{"compound": "Sr8P5F", "space_group": "I-4, No. 82", "system": "hole-type charge carriers", "method": "HSE06 + SOC", "thermoelectric power (TEP) at 900 K with doping of 1e+18 per cubic centimetre [uV/K]": 683, "thermoelectric power (TEP) at 900 K with doping of 1e+19 per cubic centimetre [uV/K]": 485, "thermoelectric power (TEP) at 900 K with doping of 1e+20 per cubic centimetre [uV/K]": 289, "thermoelectric power (TEP) at 900 K with doping of 1e+21 per cubic centimetre [uV/K]": 110}
{"compound": "BaPt4As6", "space_group": "C2/c, No. 15", "method": "HSE06 + SOC", "σ/τ (undoped, 300 K) [×10¹⁸ per Ω m s]": 8.2e-06, "σ/τ (undoped, 600 K) [×10¹⁸ per Ω m s]": 0.012, "σ/τ (undoped, 900 K) [×10¹⁸ per Ω m s]": 0.18}
{"compound": "Mg3In2S6", "space_group": "R3", "method": "r²SCAN+rVV10", "calculated nonpolar reference bandgap [eV]": 1.77}
{"compound": "G-phase MnAl12", "method": "r2SCAN meta-GGA", "E_form [eV/atom]": -0.07}
{"compound": "Cu2GaBSe4", "space_group": "I-4, No. 82", "method": "r2SCAN meta-GGA", "dominant Raman mode frequency [cm⁻¹]": 198, "percentage of the total Raman spectral area in the strongest line": 33, "absolute Raman efficiency of the dominant peak [×10⁻⁹ per cm per sr]": 3700, "combined scattering efficiency of all Raman-active modes [×10⁻⁹ per cm per sr]": 11000, "Tr(ε_∞)/3": 9.01}
{"compound": "MgAl2TeS6", "space_group": "C2/c, No. 15", "method": "r2SCAN meta-GGA", "average self-force constant of Mg [N/m]": 85, "average self-force constant of Al [N/m]": 195, "average self-force constant of Te [N/m]": 148, "average self-force constant of S [N/m]": 135}
{"compound": "Na3SmBr6", "space_group": "R-3, No. 148", "system": "hole-type charge carriers", "method": "r²SCAN + SOC", "thermoelectric power (TEP) at 300 K with doping of 1e+18 per cubic centimetre [uV/K]": 665, "thermoelectric power (TEP) at 300 K with doping of 1e+19 per cubic centimetre [uV/K]": 467, "thermoelectric power (TEP) at 300 K with doping of 1e+20 per cubic centimetre [uV/K]": 273, "thermoelectric power (TEP) at 300 K with doping of 1e+21 per cubic centimetre [uV/K]": 97}
{"compound": "Pb2(BO3)Br", "space_group": "P321", "method": "r2SCAN meta-GGA", "remark": "signs depend on the cell's orientation", "electrooptic constant r11 [pm/V]": 2.96, "electrooptic constant r41 [pm/V]": 0.36}
{"compound": "Rb4SiTe4", "space_group": "P4_2/nmc, No. 137", "method": "r²SCAN+rVV10", "remark": "without LO-TO splitting", "highest phonon wavenumber at q = 0 (without LO–TO splitting) [cm⁻¹]": 342}
{"compound": "NaLi3(NH2)4", "space_group": "I-4, No. 82", "method": "r2SCAN meta-GGA", "remark": "signs depend on the cell's orientation", "ionic contribution to the Pockels coefficient r41 [pm/V]": 0.71, "ionic contribution to the Pockels coefficient r51 [pm/V]": 0.55, "ionic contribution to the Pockels coefficient r13 [pm/V]": 0.34, "ionic contribution to the Pockels coefficient r63 [pm/V]": 0.02}
{"compound": "PrAu2Si2", "space_group": "I4/mmm, No. 139", "method": "r2SCAN meta-GGA", "slope of ω(P) for the highest-energy phonon [cm-1/GPa]": 7.3, "mode Grüneisen parameter of the highest-frequency phonon": 2.04, "smallest Gruneisen parameter of phonon modes at 50 cm-1 and above": 1.76, "K_0 [GPa]": 120}
{"compound": "Fe3SnGe", "space_group": "R-3m, No. 166", "method": "r2SCAN meta-GGA", "ω_max [cm⁻¹]": 280, "mean phonon frequency [cm⁻¹]": 175, "θ_D (from mean phonon frequency) [K]": 335, "largest gap in the phonon spectrum [cm⁻¹]": 0, "zero-point energy (ZPE) [meV/atom]": 32.5, "specific heat c_v at 298 K [J/g·K]": 0.326}
{"compound": "Na2WO4 (disodium tungstate)", "space_group": "Fd-3m, No. 227", "method": "HSE06 hybrid DFT", "ε_inf": 2.68, "RI": 1.64, "birefringence": 0.000, "normal-incidence reflectivity from ε_∞": 0.058, "electronic polarizability α_e [Å³ per formula unit]": 8.03, "measured": "refractive index = 1.679 (powder, at 589 nm, grain immersion)"}
{"compound": "LaCuOS (lanthanum copper oxysulfide)", "space_group": "P4/nmm, No. 129", "system": "electron transport", "method": "r²SCAN + SOC", "thermoelectric power (TEP) at 600 K with doping of 1e+18 per cubic centimetre [uV/K]": -561, "thermoelectric power (TEP) at 600 K with doping of 1e+19 per cubic centimetre [uV/K]": -363, "thermoelectric power (TEP) at 600 K with doping of 1e+20 per cubic centimetre [uV/K]": -173, "thermoelectric power (TEP) at 600 K with doping of 1e+21 per cubic centimetre [uV/K]": -52}
{"compound": "calcite-type aluminium orthoborate", "space_group": "R-3c, No. 167", "method": "r2SCAN meta-GGA", "hole Fröhlich coupling constant": 3.2, "dimensionless Fröhlich coupling strength for conduction electrons": 2.4}
{"compound": "Co2FeSi", "space_group": "Fm-3m", "method": "DFT (PBEsol)", "transport EPC parameter in the minority spin channel": 0.90}
{"compound": "SrAlGeF", "space_group": "P4/nmm, No. 129", "system": "electron transport", "method": "HSE06 + SOC", "thermoelectric power (TEP) at 900 K with doping of 1e+18 per cubic centimetre [uV/K]": 50, "thermoelectric power (TEP) at 900 K with doping of 1e+19 per cubic centimetre [uV/K]": 47, "thermoelectric power (TEP) at 900 K with doping of 1e+20 per cubic centimetre [uV/K]": 14}
{"compound": "Na3Nd(BO3)2", "space_group": "P21/c", "method": "HSE06 hybrid DFT", "ε_inf": 2.65, "RI": 1.63, "birefringence": 0.043, "normal-incidence reflectivity from ε_∞": 0.057, "electronic polarizability α_e [Å³ per formula unit]": 12.5}
{"compound": "YCu2InO4", "space_group": "P-3m1, No. 164", "system": "electron transport", "method": "HSE06 + SOC", "thermoelectric power (TEP) at 300 K with doping of 1e+18 per cubic centimetre [uV/K]": -428, "thermoelectric power (TEP) at 300 K with doping of 1e+19 per cubic centimetre [uV/K]": -237, "thermoelectric power (TEP) at 300 K with doping of 1e+20 per cubic centimetre [uV/K]": -84}
{"compound": "Sr2ZnTeO6", "space_group": "C2/m", "system": "holes", "method": "r²SCAN + SOC", "thermoelectric power (TEP) at 600 K with doping of 1e+18 per cubic centimetre [uV/K]": 798, "thermoelectric power (TEP) at 600 K with doping of 1e+19 per cubic centimetre [uV/K]": 600, "thermoelectric power (TEP) at 600 K with doping of 1e+20 per cubic centimetre [uV/K]": 402, "thermoelectric power (TEP) at 600 K with doping of 1e+21 per cubic centimetre [uV/K]": 209}
{"compound": "CaPdTe", "space_group": "P6_3/mmc, No. 194", "system": "hole-type charge carriers", "method": "r²SCAN + SOC", "remark": "The undoped crystal's own electrons and holes change the coefficient by 10 μV/K or more up to 10¹⁸ per cm³ at 300 K, up to 10¹⁹ at 600 K and up to 10²⁰ at 900 K, and the second set's often at heavier doping and lower temperature too. Those values hang on the gap, and on giving electrons and holes the same relaxation time. r2SCAN usually makes a gap too narrow. HSE06 gives these bands a gap of 0.14 eV", "max. power factor/τ (T = 300 K) [×10¹⁰ W/(m K² s)]": 3.6, "max. power factor/τ (T = 600 K) [×10¹⁰ W/(m K² s)]": 12, "max. power factor/τ (T = 900 K) [×10¹⁰ W/(m K² s)]": 22}
{"compound": "BaMgO2", "space_group": "P4/nmm, No. 129", "system": "electron transport", "method": "HSE06 + SOC", "thermoelectric power (TEP) at 900 K with doping of 1e+18 per cubic centimetre [uV/K]": -561, "thermoelectric power (TEP) at 900 K with doping of 1e+19 per cubic centimetre [uV/K]": -364, "thermoelectric power (TEP) at 900 K with doping of 1e+20 per cubic centimetre [uV/K]": -179}
{"compound": "KP4N7", "space_group": "Pnma", "method": "r2SCAN meta-GGA", "wavenumber of the highest-lying longitudinal polar phonon [cm⁻¹]": 1360}
{"compound": "Ca3PN", "space_group": "Pnma", "system": "at 600 K", "method": "r2SCAN meta-GGA", "κ_L along a [W/mK]": 1.7, "lattice thermal conductivity κ_l in the b direction [W/mK]": 2.0, "κ_ph ∥ c [W/mK]": 1.9}
{"compound": "SrZnOS (strontium zinc oxysulfide)", "space_group": "P6_3mc, No. 186", "method": "r2SCAN meta-GGA", "stiffness matrix element C11 [GPa]": 122, "stiffness matrix element C12 [GPa]": 54.2, "stiffness matrix element C13 [GPa]": 47.3, "stiffness matrix element C33 [GPa]": 96.5, "stiffness matrix element C44 [GPa]": 35.6}
{"compound": "SrAlGeH", "space_group": "P3m1, No. 156", "method": "r2SCAN meta-GGA", "Sr RMS displacement per axis at 0 K [Å]": 0.044, "Al RMS displacement per axis at 0 K [Å]": 0.052, "Ge RMS displacement per axis at 0 K [Å]": 0.044, "H RMS displacement per axis at 0 K [Å]": 0.135}
{"compound": "AgIO4 (silver metaperiodate)", "space_group": "I4_1/a, No. 88", "method": "r²SCAN + SOC", "remark": "The undoped crystal's own electrons and holes change the coefficient by 10 μV/K or more up to 10¹⁸ per cm³ at 300 K, up to 10²⁰ at 600 K and up to 10²¹ at 900 K, and the second set's often at heavier doping and lower temperature too. Those values, of which some even have their sign reversed, hang on the gap, and on giving electrons and holes the same relaxation time. r2SCAN usually makes a gap too narrow. HSE06 gives these bands a gap of 1.62 eV; The holes are so heavy that they may hop rather than move in bands, which the calculation assumes", "undoped a-axis Seebeck coefficient at 300 K [uV/K]": -521, "undoped a-axis Seebeck coefficient at 600 K [uV/K]": -283, "undoped a-axis Seebeck coefficient at 900 K [uV/K]": -208, "Seebeck coefficient along c at zero doping and T = 300 K [uV/K]": -624, "Seebeck coefficient along c at zero doping and T = 600 K [uV/K]": -322, "Seebeck coefficient along c at zero doping and T = 900 K [uV/K]": -230}
{"compound": "AgSc(SeO4)2", "space_group": "C2/m, No. 12", "method": "r2SCAN meta-GGA", "E_form [eV/atom]": -1.32}
{"compound": "SrHf4(PO4)6", "space_group": "R-3", "method": "r2SCAN meta-GGA", "remark": "without LO-TO splitting", "highest phonon wavenumber at q = 0 (without LO–TO splitting) [cm⁻¹]": 1222}
{"compound": "cubic Cu3B7O13Br boracite", "method": "r²SCAN and HSE06", "remark": "signs depend on the cell's orientation", "piezoelectric charge coefficient d14 [pC/N]": 5.4}
{"compound": "Sb8Se3S9", "space_group": "P-1", "system": "holes", "method": "HSE06 hybrid DFT", "max. power factor/τ (T = 300 K) [×10¹⁰ W/(m K² s)]": 8.2, "max. power factor/τ (T = 600 K) [×10¹⁰ W/(m K² s)]": 18, "max. power factor/τ (T = 900 K) [×10¹⁰ W/(m K² s)]": 23}
{"compound": "C8H10CoN4O6S2", "space_group": "P-1, No. 2", "method": "r²SCAN+rVV10 and HSE06", "ε_inf": 3.26, "ionic contribution to the dielectric constant": 2.25, "RI": 1.80, "birefringence": 0.424, "normal-incidence reflectivity from ε_∞": 0.082, "electronic polarizability α_e [Å³ per formula unit]": 30.8}